InGa2Al3N6 [P3m1] / mBJ / calculated largest gap near E_F 1.941 eV / calculated E_LUMO − E_HOMO 1.941 eV
TiMoTe4 [Pmn21] / r2SCAN+D3(BJ) / enthalpy of formation -0.45 eV per atom
SnSi7 [R3], neutral Sn vacancy, 32-atom cell / B3LYP (remark: doubtful) / cell spin magnetic moment 0.000 μ_B
B11 TiCu(100), 4.7 Å thick film / DFT (PBE) / work function 3.68 eV
NiCu2 [Fm-3m], Al_Ni center, substitution level 1/8 / vdW-DF-cx (remark: doubtful: the moment doesn't fit the electron count, so bands are partly filled on this k-mesh) / calculated E_LUMO − E_HOMO 0.000 eV
W2SeTe3 [C2/m] / rev-vdW-DF2 / atomic volume 24.3 A^3/atom
matlockite-type BaFCl [P4/nmm], V_Cl^× center, supercell size: 24 atoms / DFT (r2SCAN) / cell spin magnetic moment 1 μ_B / maximum local spin moment 0.017 μ_B
SnGe2Si2 [Cm], V_Si^× center (next to 3 Ge and 1 Si), 30-atom supercell, elemental reference states / MACE-MPA-0 (machine-learned potential) / defect formation energy 1.21 eV
WMoSi4 [I41/amd] / MACE-MPA-0 (machine-learned potential) / enthalpy of formation -0.44 eV per atom
cubic diamond (C), (110) slab, H-terminated 6.3 Å slab / DFT (PBEsol) / nucleus-to-nucleus film thickness excluding hydrogen atoms 4.982 Å / minimum interatomic distance excluding H atoms 1.519 Å
NiPd [R-3m], (11-20) surface, 8.1 Å film / DFT (PBE) / magnetic moment 0.54 Bohr magnetons per atom
SiAl7 [P4/mmm], Sn_Si center, substitution level 1/8 / MACE-MPA-0 (machine-learned potential) / substitution energy E_sub 0.35 eV
Y2Mn2AlSb [Amm2], (010) surface, 7.9 Å film / DFT (r2SCAN) / density of states N(E) averaged over approximately E_F ± 0.2 eV 0.671 states/eV per atom / near-E_F spin polarization -34.78 % / maximum local spin moment 3.684 μ_B
RuCo3Si4 [R3], neutral Ru vacancy, 32-atom cell / DFT (PBEsol) / cell spin magnetic moment 1.318 μ_B / maximum local spin moment 0.341 μ_B
Pd3RuPt2Si3 [Amm2] / MACE-MPA-0 (machine-learned potential) / enthalpy of formation -0.63 eV per atom
In6Ga6TeS2Se9 [P31m] / PBE+D3(BJ) / crystallographic density D_x 5.127 g/cm3 / average nearest-neighbor distance 2.554 Å / a-axis length 6.727 Å / lattice parameter c 16.61 Å / average nearest-neighbor distance around S (CN = 3) 2.520 Å / average nearest-neighbor distance around Te (CN = 3) 2.802 Å
Co(001) [Fm-3m], 19.3 Å thick film / DFT (LDA) / density of states N(E) averaged over approximately E_F ± 0.2 eV 1.240 states/eV per atom / near-E_F spin polarization -66.07 % / maximum local spin moment 1.773 μ_B
NaBiS2(11-20) [R-3m], 4.0 Å thick film / DFT (LDA) / calculated E_g 2.08 eV; vs measured: NaBiS2 (alloy, Fm-3m): band gap 1.4 eV (nanostructure, optical absorption)
MgZnF4 [Cmmm], neutral H interstitial, under -2% of biaxial strain in the (001) plane ({001} on the underlying tetragonal axes), 24-atom cell / DFT (PBE) / cell spin magnetic moment 1 μ_B
Al2Cu, thin (110)-oriented layer, ~12 Å thick, outermost Al replaced by Sn / revPBE / calculated E_g 0.00 eV
WSSe [P-3m1], 2D slab, 1 monolayer / HSE06@PBE (remark: doubtful) / ionization potential (IP) 6.01 eV
SiC3 [P-4m2] / DFT (PBEsol) / crystallographic density D_x 3.349 g/cm3 / average nearest-neighbor distance 1.686 Å / average nearest-neighbor distance around Si (CN = 4) 1.829 Å / average nearest-neighbor distance around C (CN = 4) 1.702 Å
Sn3SiGeC3 [P3m1] / rev-vdW-DF2 / a-axis length 3.265 Å / lattice parameter c 14.94 Å / crystallographic density D_x 5.935 g/cm3 / average nearest-neighbor distance 2.048 Å / avg. interlayer spacing 14.94 Å
Mo4S3Te5 [Pm], 2D slab, 1 monolayer / SevenNet-l3i5 (machine-learned potential) (remark: doubtful: it includes the strain energy of another functional's geometry) / enthalpy of formation -0.38 eV per atom
CsYCdSe3 [Cmcm], V_Se^× center (4-fold site), supercell size: 36 atoms / DFT (PBEsol) / calculated largest gap near E_F 1.706 eV / calculated E_LUMO − E_HOMO 1.706 eV; vs measured: CsYCdSe3 (Cmcm): optical gap 2.54 eV (for light along the 11.1 Å axis, at an unstated temperature, by optical absorption, on a single crystal)
Au2Cu [P-3m1] / DFT (LDA) (remark: doubtful: it includes the strain energy of another functional's geometry) / enthalpy of formation 0.01 eV per atom
LiCuGa2Se4 [I-4] / optB86b-vdW / calculated largest gap near E_F 0.951 eV / calculated E_LUMO − E_HOMO 0.951 eV
HgTe, thin (110)-oriented layer, around 7 Å in thickness / DFT (LDA) / ionization potential (IP) 5.26 eV
ScGaO3 [R-3] / DFT (PBE) / a-axis length 5.220 Å / lattice parameter c 14.01 Å
WMoS2Te2 [Cm], 2D slab, 1 monolayer / rVV10 / calculated direct band gap 1.088 eV
AuZn(10-10) [P63/mmc], 10.5 Å thick film / DFT (PBE) / surface energy σ 0.50 J/m^2
MgZn4O5 [I-4] / DFT (PBEsol) / calculated largest gap near E_F 1.117 eV / calculated E_LUMO − E_HOMO 1.117 eV; vs measured: Zn0.8Mg0.2O (alloy, wurtzite, P63mc): optical gap 3.75 eV (film, 300 K, nominal composition, Mg fraction 0.1725 by EDX, Tauc plot of absorption)